compound	symmetry	case	functional	remark	result	lab value
monoclinic HfSSe	C2/m, no. 12	external pressure of 1.5 GPa	HSE06 hybrid DFT	doubtful: the step to a band edge, which was taken from another method's bands, may not hold here	calculated minimum direct band gap 0.874 eV	-
orthorhombic NbMo2WSe8	Pmm2, no. 25	-0.75% biaxial strain parallel to (010)	r2SCAN+D3(BJ)	-	D(E) averaged from about 0.4 eV below to about 0.4 eV above EF 0.307 states/eV per atom; E(ε) − E(0) 1.574 meV per atom; mean biaxial stress (tension positive) -1.695 GPa	-
trigonal HfMo3N4	P-3m1, no. 164	-1.5% biaxial strain parallel to (0001)	DFT (PBE)	-	calculated bandgap 0.00 eV	-
BaYFe4O7	P1	-	PBE+U	-	ΔEf -2.26 eV/atom	-
trigonal Ga5AlAs5P	P3m1, no. 156	-	GFN1-xTB (tight binding)	-	G_VRH 26.43 GPa; modulus of elasticity (Hill average) 67.17 GPa; single-crystal elastic constant C11 91.87 GPa; single-crystal elastic constant C12 35.12 GPa; single-crystal elastic constant C13 18.40 GPa; single-crystal elastic constant C33 111.7 GPa	-
InGa2AlSb4	R3m	-	DFT-LDA	doubtful	G_VRH 28.59 GPa; modulus of elasticity (Hill average) 72.39 GPa; single-crystal elastic constant C11 92.57 GPa; single-crystal elastic constant C12 34.30 GPa; single-crystal elastic constant C13 26.75 GPa; single-crystal elastic constant C33 103.2 GPa	-
zinc-blende ZnS	F-43m	+2% uniaxial strain along [111]	Stillinger-Weber (force field)	-	mean atomic volume 19.9 Å3/atom	unstrained ZnS (F-43m): volume 19.09 Å³/atom (diffraction)
KMgHBr2	Pmmm	-	DFT (PBEsol)	-	average electron effective mass 0.37 m₀	-